First-principles data

With DFT (PBEsol), we obtain for HgS<sub>2</sub>Ti in No. 166 an average volume per atom of 20.1 A^3/atom.
With PET-MAD-S 1.6+D3(BJ) (machine-learned potential), we obtain for Bi<sub>2</sub>CaO<sub>6</sub> in No. 162 ((10-10) plane strained biaxially by -1%) an average volume per atom of 14.4 A^3/atom.
Calculations on N<sub>3</sub>PZn<sub>2</sub> in No. 64 with DFT (PBEsol) yield an average volume per atom of 10.0 A^3/atom.
Calculations on LaNO<sub>2</sub>Ti in No. 24 ((001) plane strained biaxially by +1%) with PET-MAD-S 1.6 (machine-learned potential) yield an average volume per atom of 12.4 A^3/atom.
In the lab, unstrained SZn (8-layer polytype, P63mc) shows a volume of 19.71 Å³/atom (diffraction). With DFT (PBEsol), we obtain for 8H-SZn in No. 186 ((11-20) plane strained biaxially by +1.2%) an average volume per atom of 19.5 A^3/atom.
Calculations on NV<sub>4</sub> in No. 221 ((110) plane strained biaxially by +1%) with MACE-MPA-0 (machine-learned potential) yield an average volume per atom of 12.4 A^3/atom.
With rev-vdW-DF2, we obtain for Mo<sub>3</sub>S<sub>2</sub>Se<sub>4</sub>Te<sub>2</sub>W in No. 6 an average volume per atom of 21.2 A^3/atom.
Calculations on AuS<sub>3</sub>Ta in No. 63 with DFT (PBEsol) yield an average volume per atom of 17.9 A^3/atom.
With HSE06 hybrid DFT, we obtain for Br₆I₃KRb₂ in C2/m an average volume per atom of 39.3 A^3/atom.
With r2SCAN meta-GGA, we obtain for Au<sub>3</sub>In<sub>3</sub>Ni<sub>3</sub>Pd in No. 156 ((0001) plane strained biaxially by -1.6%) an average volume per atom of 16.9 A^3/atom.
Calculations on Cr<sub>2</sub>O<sub>5</sub>Sr<sub>2</sub> in No. 47 (AFM stacking of FM (001) layers) with DFT-LDA yield an average volume per atom of 11.8 A^3/atom.
Calculations on AgMnRhSn in No. 216 with MACE-MPA-0 (machine-learned potential) yield an average volume per atom of 16.8 A^3/atom.
Calculations on AsIn<sub>4</sub>N<sub>2</sub>P in No. 25 with DFT (PBEsol) yield an average volume per atom of 20.5 A^3/atom.
With DFT (PBE), we obtain for LaMn<sub>4</sub>Si<sub>4</sub>Y in No. 123 an average volume per atom of 16.4 A^3/atom.
With r2SCAN meta-GGA, we obtain for CoIr3 in Pm-3m (+1.2% biaxial strain in the (001) plane) an average volume per atom of 13.5 A^3/atom.
With DFT-LDA, we obtain for Ga<sub>2</sub>Sb<sub>2</sub>Se<sub>3</sub>Te<sub>3</sub> in No. 10 an average volume per atom of 25.7 A^3/atom.
Calculations on Ag2ZnSiS4 in Pc (+1.5% uniaxial strain along [010]) with HSE06 hybrid DFT yield an average volume per atom of 21.2 A^3/atom.
Measurements on ScAuSn (F-43m) find a volume of 22.04 Å³/atom (diffraction). With PET-MAD-S 1.6 (machine-learned potential), we obtain for ScAuSn in P-62m an average volume per atom of 21.0 A^3/atom.
With DFT (PBEsol), we obtain for stannite Ag2ZnSiSe4 in I-42m (-1% biaxial strain in the (001) plane) an average volume per atom of 23.3 A^3/atom.
With DFT (PBEsol), we obtain for C<sub>5</sub>Nb<sub>6</sub>P in No. 162 an average volume per atom of 11.7 A^3/atom.
With r2SCAN meta-GGA, we obtain for Se<sub>4</sub>Sn<sub>3</sub> in No. 12 ((001) plane strained biaxially by -2%) an average volume per atom of 27.5 A^3/atom.
In the lab, unstrained C5H4N2O3S2 (P-1) shows a volume of 11.38 Å³/atom (293 K, diffraction). With r2SCAN+D3(BJ), we obtain for C<sub>5</sub>H<sub>4</sub>N<sub>2</sub>O<sub>3</sub>S<sub>2</sub> in No. 2 ((001) plane strained biaxially by -3.6%) an average volume per atom of 10.6 A^3/atom.
With r2SCAN meta-GGA, we obtain for FeLiO<sub>6</sub>Pb<sub>2</sub> in No. 87 an average volume per atom of 11.0 A^3/atom.
With r2SCAN meta-GGA, we obtain for Mg2SnCdSe4 in C2/m (-0.75% biaxial strain in the (010) plane) an average volume per atom of 22.7 A^3/atom.